Calculated properties

At the DFT-r2SCAN level, Ti5Se4 (I4/m) (under biaxial strain of +1.5% in the (001) plane) shows a strain normal to the (001) plane of -0.881 %.

At the rigid-ion Morse (force field) level, BaSrZr2O6 (Fm-3m) shows a longitudinal speed of sound in a polycrystal of 7.448 km/s, a transverse speed of sound in a polycrystal of 4.234 km/s and an elastic Debye temperature of 573.6 K.

At the HSE06@PBE level, cubic CaF2 (under biaxial strain of -2% in the (001) plane) shows a calculated band gap of 9.56 eV. When unstrained CaF2 (fluorite, Fm-3m) is measured, the band gap is 12.11 eV (298 K).

According to DFT-PBEsol, Ba3MgNb2O9 (P-3m1) (at 2.5 GPa) has a volume of 13.3 Å³ per atom. When Ba3MgNb2O9 (P-3m1) at ambient pressure is measured, the volume is 13.65 Å³/atom (diffraction).